Task: estimate the SevenNet-0 (machine-learned potential) result for In3AlZn2O8 in R-3m, rhombohedral.
Answer: mean atomic volume 12 Å3/atom

Task: estimate the PET-OMAD-S (machine-learned potential) result for PdMg2Si2 in P4/mbm, tetragonal.
Answer: mean atomic volume 17 Å3/atom

Task: estimate the HISS+SOC result for NbV3 in P4/mmm, tetragonal.
Answer: mean atomic volume 14 Å3/atom

Task: estimate the WC result for TaRh2Zn in I4/mmm.
Answer: mean atomic volume 14 Å3/atom

Q: What does r2SCAN+D3(BJ)-ATM give for TaBaNO2 in P4mm, tetragonal?
A: The mean atomic volume is 14 Å3/atom.

Q: What does DFT (PBEsol) give for MoPt4 in I4/m?
A: The mean atomic volume is 15 Å3/atom.

Task: estimate the SCAN result for GaIrHfMg in F-43m, cubic.
Answer: mean atomic volume 16 Å3/atom

Q: What does PET-MAD-S 1.6 (machine-learned potential) give for LiCsTeCl6 in P312, trigonal (P = 8 GPa)?
A: The mean atomic volume is 25 Å3/atom.

Q: What does GFN1-xTB (tight binding) give for V3MoTi4C4 in R3m, rhombohedral?
A: The mean atomic volume is 11 Å3/atom.

Task: estimate the DFT-LDA result for Al3InP2As2 in Amm2, orthorhombic.
Answer: mean atomic volume 22 Å3/atom

Q: What does WC give for TiAuIn in F-43m?
A: The mean atomic volume is 21 Å3/atom.

Task: estimate the PET-MAD-S 1.6 (machine-learned potential) result for TiRh7 in Fm-3m.
Answer: mean atomic volume 14 Å3/atom

Q: What does PBEsol+D3(BJ) give for Ca3STe2 in I4/mmm, tetragonal?
A: The mean atomic volume is 27 Å3/atom.

Task: estimate the DFT (PBEsol) result for HfFe4Si3 in P4/mmm, tetragonal.
Answer: mean atomic volume 11 Å3/atom

Q: What does HSE12s give for MoCo in P4/mmm?
A: The mean atomic volume is 12 Å3/atom.

Q: What does HSE06 hybrid DFT give for Mg2SSe in R-3m?
A: The mean atomic volume is 19 Å3/atom.

Q: What does DFT (PBEsol) give for NbW2VC4 in Cmmm, orthorhombic?
A: The mean atomic volume is 10 Å3/atom.

Q: What does rVV10 give for N2S3O in Cc?
A: The mean atomic volume is 18 Å3/atom.

Q: What does r2SCAN+rVV10 give for MoZnN2 in P63mc, hexagonal ((10-10) biaxial strain, ε = +3%)?
A: The mean atomic volume is 11 Å3/atom.

Q: What does DFT-LDA give for MoVS2Se2 in P3m1 (at 1 GPa)?
A: The mean atomic volume is 17 Å3/atom.

Task: estimate the r2SCAN meta-GGA result for CdBaS2 in R-3m, rhombohedral.
Answer: mean atomic volume 39 Å3/atom
In the lab, CdBaS2 (Pnma) shows a volume of 26.38 Å³/atom (diffraction).

Task: estimate the DFT-LDA result for HfSnTe4 in P3m1.
Answer: mean atomic volume 29 Å3/atom

Q: What does non-SCC DFTB (tight binding) give for silica in C2, monoclinic (-1.5% strain applied along the [100] axis)?
A: The mean atomic volume is 16 Å3/atom.
When unstrained SiO2 (P3221) is measured, the volume is 12.56 Å³/atom (298 K, diffraction).

Q: What does BEEF-vdW give for Ag7Ir in Fm-3m, cubic ((001) biaxial strain, ε = +3%)?
A: The mean atomic volume is 18 Å3/atom.

Task: estimate the r2SCAN meta-GGA result for Zn2CdMg2Se5 in R3m, rhombohedral ((0001) biaxial strain, ε = +1.5%).
Answer: mean atomic volume 26 Å3/atom

Task: estimate the HSE06 hybrid DFT result for Ti2MgO4 in Fd-3m, cubic (-1% strain applied along the [001] axis).
Answer: mean atomic volume 11 Å3/atom

Q: What does MACE-MPA-0 (machine-learned potential) give for ordered GaSb0.5As0.5 in Cm, monoclinic?
A: The mean atomic volume is 27 Å3/atom.

Task: estimate the PET-OMat-S (machine-learned potential) result for Rh2Cu in P-3m1, trigonal.
Answer: mean atomic volume 13 Å3/atom

Task: estimate the r2SCAN+SOC result for SnGa2Ni2 in P-3m1, trigonal ((0001) biaxial strain, ε = -4.5%).
Answer: mean atomic volume 14 Å3/atom

Q: What does HSE06+D3(BJ) give for SbAs3O2S4 in Cm, monoclinic?
A: The mean atomic volume is 19 Å3/atom.

Q: What does PET-MAD-S 1.6 (machine-learned potential) give for ZnCd2CaSe4 in R3m, rhombohedral?
A: The mean atomic volume is 29 Å3/atom.

Task: estimate the LAK result for Ti2SnN in R-3m.
Answer: mean atomic volume 15 Å3/atom